Calculated properties

Compound & Symmetry & Case & Method & Remark & Result & observed \\
\hline
monoclinic Sc$_2$S$_3$ (scandium(III) sulfide) & C2/c, no. 15 & neutral O$_{i}$, supercell size: 30 atoms, chemical potential limit: Sc-rich & MACE-MPA-0 (machine-learned potential) & - & E$_{form}$ -1.09 eV & - \\
rhombohedral Pt-Ag compound Pt$_4$Ag & R-3m, no. 166 & neutral V$_{Pt}$ (next to 12 Pt), supercell size: 35 atoms, chemical potential limit: Ag-rich & r²SCAN & - & E$_{form}$ 0.53 eV & - \\
trigonal ZrNb$_2$WN$_4$ (zirconium niobium tungsten nitride) & P3m1, no. 156 & (11-20) slab, thickness t = 7.4 Å & HSE06 & - & electron work function 3.89 eV & - \\
Sr4SSe3 & P2/c & (010) surface, 8.7 Å film & HSE06 & - & average nearest-neighbor distance ⟨d$_{NN}$⟩ 2.972 Å; vertical distance between the film's topmost and bottommost nuclei 6.600 Å; shortest nearest-neighbor distance 2.899 Å & - \\
Nb-Pd compound Nb$_3$Pd & - & (010) film, ~9 Å thick ({110} of the parent cubic lattice), outermost Nb replaced by V & GGA-PBEsol & - & computed bandgap 0.00 eV & - \\
tetragonal Zr-Ta-Ir compound ZrTaIr$_2$ & P4/mmm, no. 123 & Au$_{Ir}$, substitution level 1/16 & HSE06 & doubtful: this method may have relaxed the cell to another structure than the given one & D(E) averaged from about 0.4 eV below to about 0.4 eV above E$_F$ 0.435 states/eV per atom & - \\
rhombohedral ordered Zr$_{0.25}$Ti$_{0.75}$Te$_2$ & R-3m, no. 166 & sheet, layer count 1 & LDA & - & E$_{form}$ -0.71 eV/atom & - \\
CsCdAs3O6 & R3 & F substituting for O (next to 1 As), 16.7% F & GGA-PBEsol & doubtful & d$_{avg}$ (doped site to nearest atom) 1.985 Å; change in cell volume per atom 9.557 % & - \\
Ca3HfSn2N6 & C2/m & - & SevenNet-0 (machine-learned potential) & - & bulk elastic modulus 132 GPa & - \\
tetragonal Ta-Ru compound Ta$_8$Ru (1 0 0) & I4/mmm, no. 139 & thickness t = 9.7 Å & MS-B86bl & doubtful: it includes the strain energy of another functional's geometry & specific surface energy 3.02 J/m^2 & - \\
orthorhombic AuAsTe & Pca2$_1$, no. 29 & neutral Au$_{As}$, relative to the pure elements, supercell of 24 atoms & r2SCAN+rVV10 & doubtful: it includes the strain energy of another functional's geometry & E$_{form}$ 1.26 eV & - \\
InGa4Sb5 & Imm2 & (100) surface, 8.8 Å film & BEEF-vdW & - & electron affinity χ 4.19 eV & - \\
Sc4PdZnGa2 & - & (11-20) film, about 9 Å thick ({110} on the underlying cubic axes), with Al for the outermost Ga & GGA-PBEsol & - & electron work function 3.72 eV & - \\
monoclinic Zn$_4$Cd$_2$SSe$_5$ & Cm, no. 8 & - & TPSSh & - & computed largest energy gap near the Fermi level 1.797 eV; computed HOMO-LUMO gap 1.797 eV & - \\
orthorhombic-I hafnium oxide (0 1 0) & - & thickness t = 5.0 Å & GW (G0W0 from PBEsol) & - & computed minimum direct band gap 5.939 eV & bulk HfO2 (monoclinic, P21/c): smallest direct gap 5.61 eV (powder, 300 K, diffuse reflectance) \\
CoO$_8$Cl$_2$ & - & sheet & r²SCAN & - & maximum spin magnetic moment on a single atom 2.665 μB & - \\
monoclinic YSc$_5$C$_2$ (yttrium scandium carbide) & C2/m, no. 12 & - & r²SCAN & - & V/N 20.5 Å3/atom & - \\
rhombohedral CdPb$_4$STe$_4$ (11-20) & R-3m, no. 166 & thickness t = 4.4 Å & r2SCAN+rVV10 & doubtful: it includes the strain energy of another functional's geometry & specific surface energy 0.29 J/m^2 & - \\
NiAs-type titanium monosulfide & - & Cr$_{Ti}$, substitution level 1/18 & r2SCAN+rVV10 & doubtful: the cells may be in different spin or electronic states, so their differences needn't come from the stated change & substitution energy 1.75 eV & - \\
trigonal Rb$_2$NaIrBr$_6$ (rubidium sodium iridium bromide) & P-3m1, no. 164 & (10-10) slab, thickness t = 19.1 Å & r2SCAN+SOC & - & ionization potential 4.92 eV & - \\
trigonal FePd$_2$O$_6$ (iron palladium oxide) & P-31m, no. 162 & sheet, 3 layers thick & rVV10 & - & total magnetic moment per atom 0.22 μ_B/atom & - \\
Tl2PtCl6 & Fm-3m & (111) surface, 16.8 Å film & HSE06 & - & computed minimum direct band gap 3.081 eV & - \\
monoclinic Mn$_3$FeB$_4$ (manganese iron boride) & Pm, no. 6 & Cu$_{Fe}$, substitution level 1/4 & GGA-PBEsol & - & unit-cell parameter a 4.045 Å; cell length b 2.959 Å; length of lattice vector c 5.364 Å; mean dopant-site bond length (CN = 7) 2.181 Å; change in cell volume per atom 0.211 % & - \\
AlTi$_2$N MAX phase & - & Pb$_{Ti}$, doped with 2.78% lead & TASK & - & D(E) averaged from about 0.4 eV below to about 0.4 eV above E$_F$ 0.393 states/eV per atom & - \\
CoPdNi & C2/m & (100) surface, 21.3 Å film & HSE06 & - & total magnetic moment per atom 1.09 μ_B/atom & - \\
monoclinic Ni-Ag-Cu-Al compound NiAg$_3$Cu$_2$Al$_8$ & Pm, no. 6 & - & HSE06 & - & E$_{form}$ -0.10 eV/atom & - \\
orthorhombic Sr-Zr-Cu compound SrZrCu$_{10}$ & Pmmm, no. 47 & Ag$_{Cu}$ (site 2 of 5), substitution level 1/20 & LDA & - & D(E) averaged from about 0.4 eV below to about 0.4 eV above E$_F$ 0.545 states/eV per atom & - \\
rhombohedral Mg-Sc-Pd-Sn compound MgScPd$_4$Sn$_2$ & R-3m, no. 166 & - & PET-OMat-S (machine-learned potential) & without LO-TO splitting & top zone-centre optical mode 235 cm-1 & - \\
hexagonal Ga$_3$P$_2$As & P6$_3$mc, no. 186 & Hg$_{Ga}$ (next to 1 As and 3 P), substitution level 1/24 & PBEsol+D3 & doubtful: the moment doesn't fit the electron count, so bands are partly filled on this k-mesh & net spin magnetization integrated over the cell 0.555 μB; maximum spin magnetic moment on a single atom 0.089 μB & - \\
monoclinic MgCa$_2$Li$_4$Si$_2$N$_6$ & C2/m, no. 12 & Bi$_{Si}$, substitution level 1/4 & GW (G0W0 from HSE06) & doubtful & computed largest energy gap near the Fermi level 2.041 eV & - \\
rhombohedral KNa$_2$Ag$_3$P$_2$ (potassium sodium silver phosphide) & R-3m, no. 166 & - & DD-RSH-CAM & - & computed largest energy gap near the Fermi level 1.353 eV; computed HOMO-LUMO gap 1.353 eV & - \\
monoclinic Ir$_3$Se$_2$Te$_4$ (1 1 0) & C2/m, no. 12 & thickness t = 7.7 Å & N12 & - & specific surface energy 1.03 J/m^2 & - \\